First-principles data

Compound  Space group  expt.  Functional  Cell volume per atom [Å^3/atom]
TiNiSi  F-43m, no. 216  TiNiSi (Pnma): volume = 13.19 Å³/atom (diffraction)  GGA-PBEsol  14.0
ZrNbMo4S12  Cm  -  optB88-vdW  19.1
SnPbGe2Si2  P1  -  PET-MAD-S 1.6 (machine-learned potential)  26.3
tantalum tetratelluride  P4/mcc, no. 124  TaTe4 (P4cc): volume = 28.89 Å³/atom (diffraction)  PET-OMat-S (machine-learned potential)  30.0
boron phosphide  P6_3/mmc, no. 194  BP (F-43m): volume = 11.77 Å³/atom (diffraction)  LDA  15.5
ordered Si0.5Sn0.5  Pmma, no. 51  -  PET-MAD-S 1.6 (machine-learned potential)  27.0
α-lanthanum sulfide  -  volume = 25.78 Å³/atom (diffraction)  LDA  23.6
BaBiO2Cl  Cmcm, no. 63  -  LDA  20.4